DFT results

In the lab, BaTi2O5 (C2) shows a volume of 12.70 Å³/atom (293 K, diffraction). According to r2SCAN+U, barium dititanate in #62 has an atomic volume of 13.8 Å^3/atom.
At the r2SCAN meta-GGA level, Sr2BeN2 in C2/m shows a B_0 of 58 GPa.
According to r2SCAN+DMFT at 600 K with a fixed double counting, Y6Ir5 in #139 (double counting: fixed, bands: r2scan, kelvin: 600) has a magnetic-ion contribution to the states at the poorer edge of the DMFT gap (0 if there is no gap or a wide band sets it) of 0.00 %.
At the r2SCAN meta-GGA level, CaLaNi in Pnma shows a theoretical density of 4.44 g cm⁻³ and a cohesive energy (E_coh) of 3.70 eV/atom.